Computed values

| Compound | Space group | System | Functional | Remark | Result | experimental value |
|---|---|---|---|---|---|---|
| C4H12Cl2CoN20 | P4nc, tetragonal | P = 8 GPa | r²SCAN+rVV10 | - | net moment 0.03 μB per atom | - |
| C18H10Cl2O2S2 | P-1, triclinic | - | HSE06+D3(BJ) | - | calculated band gap 2.01 eV | optical gap = 2.08 eV (295 K, optical spectroscopy) |
| Sr2SiCN4 | C2/m, monoclinic | (001)-plane biaxial strain: -1.6% | GGA-PBEsol | - | lattice constant a 11.12 Å; lattice constant b 3.923 Å; lattice constant c 6.772 Å; density 3.168 g/cm³; mean distance to the nearest neighbour 1.702 Å; shortest distance from C to its first shell of neighbours 1.240 Å | - |
| BaCaAg4Ge2S8 | P222, orthorhombic | - | PET-OMAD-S (machine-learned potential) | without LO-TO splitting | top optical phonon 385 cm⁻¹ | - |
| CrRu3 | Pm-3m, cubic | - | PBEsol+DMFT | - | largest lasting moment of a d shell in the paramagnet 0.546 μB; largest instantaneous moment of a d shell 2.164 μB; mass enhancement of the quasiparticles 1.338 | - |
| CuH | P63mc | -1.2% biaxial strain in the (0001) plane | PBEsol+D3 | - | mean electron mass 0.44 electron masses | - |
| MnPd | P4/mmm | +3% biaxial strain in the (001) plane | GGA-PBEsol | not the ground state | net moment 2.21 μB per atom | - |
| CdMgSTe | I-4m2, tetragonal | - | HSE06 hybrid DFT | doubtful: it includes the strain energy of another functional's geometry | energy of formation -0.80 eV per atom | - |
| L12 PuAl3 | - | - | r²SCAN-L | not the ground state | calculated band gap 0.00 eV | - |
| BaSrMgGa2P4 | Cm, monoclinic | - | SevenNet-l3i5 (machine-learned potential) | - | energy of formation -0.74 eV per atom | - |
| Be4Zn2Se5Te | P3m1, trigonal | (0001)-plane biaxial strain: +1% | GW (G0W0 from HSE06) | - | calculated smallest direct gap 3.477 eV | - |
| LaCoAs2 | P4/nmm, tetragonal | - | MACE-MPA-0 (machine-learned potential) | - | energy of formation -0.89 eV per atom | - |
| C3H5NTe2 | P-1, triclinic | - | PBEsol0 | - | calculated band gap 3.48 eV | - |
| CoRhAs2 | P-3m1, trigonal | - | PBEsol+DMFT | - | largest lasting moment of a d shell in the paramagnet 0.156 μB; largest instantaneous moment of a d shell 1.375 μB; mass enhancement of the quasiparticles 1.224 | - |
| Zr6HgZn | Pm-3, cubic | - | PET-OMat-S (machine-learned potential) | - | shear modulus (Hill average) 55.01 GPa; Young's modulus (Hill average) 139.1 GPa; elastic constant C11 222.9 GPa; elastic constant C12 36.00 GPa; elastic constant C44 38.01 GPa; Poisson's ratio (Hill average) 0.264 | - |
| Y5As4Te | Immm, orthorhombic | - | GGA-PBEsol | - | energy of formation -1.58 eV per atom | - |
| LaAg5Se4 | C2/m, monoclinic | (100)-plane biaxial strain: +0.8% | r2SCAN meta-GGA | - | volume 24.8 Å³ per atom | - |
| CoPtPd2Si5 | P3m1, trigonal | ε_[0001] = +3%, uniaxial | r2SCAN meta-GGA | - | volume 15.4 Å³ per atom | - |
| Zr2N2Te | Immm, orthorhombic | (001)-plane biaxial strain: +2% | HSE06 hybrid DFT | - | volume 19.9 Å³ per atom | - |
| BeAg2SnSe4 | I-42m, tetragonal | (001)-plane biaxial strain: -1% | DFT-LDA | - | density of states within about 0.2 eV of the Fermi level 0.120 states/eV per atom | - |
| TaIr3 | I4/mmm, tetragonal | - | HSE06 hybrid DFT | - | elastic constant C33 613.4 GPa; elastic constant C44 267.2 GPa; Poisson's ratio (Hill average) 0.239; longitudinal speed of sound in a polycrystal 5.556 km/s; transverse speed of sound in a polycrystal 3.252 km/s; elastic Debye temperature 438.1 K | - |
| NpRh2Ge2 | I4/mmm, tetragonal | - | BEEF-vdW | doubtful: the cells may be in different spin or electronic states, so their differences needn't come from the stated change | net moment 0.88 μB per atom | - |
| Ti2Ag2CoCuAl2 | P-4m2, tetragonal | - | PET-OMat-S (machine-learned potential) | - | bulk modulus 129 GPa | - |
| CdLaAu2Zn2 | P-3m1, trigonal | ε_[11-20] = +1.5%, uniaxial | r2SCAN meta-GGA | - | lattice constant a 4.504 Å; lattice constant c 7.038 Å; density 10.32 g/cm³; mean distance to the nearest neighbour 2.763 Å; shortest distance from La to its first shell of neighbours 3.238 Å; longest distance from La to its first shell of neighbours 3.519 Å | - |
| Cs2UI6 | P-3m1 | - | r2SCAN meta-GGA | - | net moment 0.22 μB per atom | - |
| MnB4 | Immm, orthorhombic | - | DFT-LDA | - | density of states within about 0.2 eV of the Fermi level 0.213 states/eV per atom; spin polarisation near the Fermi level 1.65 %; largest spin moment on one atom 0.460 μB | - |
| Mg4Se3S | P-43m, cubic | - | GGA-PBEsol | - | lattice constant a 5.864 Å; density 3.016 g/cm³; mean distance to the nearest neighbour 2.505 Å | - |
| Cu2B2S3Se | Pc, monoclinic | ε_[100] = -1.5%, uniaxial | PET-MAD-S 1.6 (machine-learned potential) | - | energy relative to the unstrained cell 1.696 meV/atom; uniaxial stress, positive in tension -2.374 GPa | - |
| RuAg3Co2 | P3m1 | - | rSCAN | - | density of states within about 0.2 eV of the Fermi level 0.653 states/eV per atom; spin polarisation near the Fermi level -50.68 %; largest spin moment on one atom 2.176 μB | - |
| CH3F2NOS | P-1, triclinic | +2% (100) biaxial strain, out-of-plane dimension fixed | HSE06+BSE | - | binding energy of the lowest direct exciton 3.147 eV; energy of the lowest bright exciton 5.211 eV; refractive index at 589 nm with excitons 1.564 | - |
| Sr4Ir4Ga2SiGe | I4mm, tetragonal | ε_[100] = +2.4%, uniaxial | PET-OMAD-S (machine-learned potential) | - | energy relative to the unstrained cell 5.359 meV/atom; uniaxial stress, positive in tension 3.116 GPa | - |
| InCuS2 | R-3m, rhombohedral | - | DFT-LDA | - | volume 21.9 Å³ per atom | InCuS2 (I-42d): volume = 21.22 Å³/atom (diffraction) |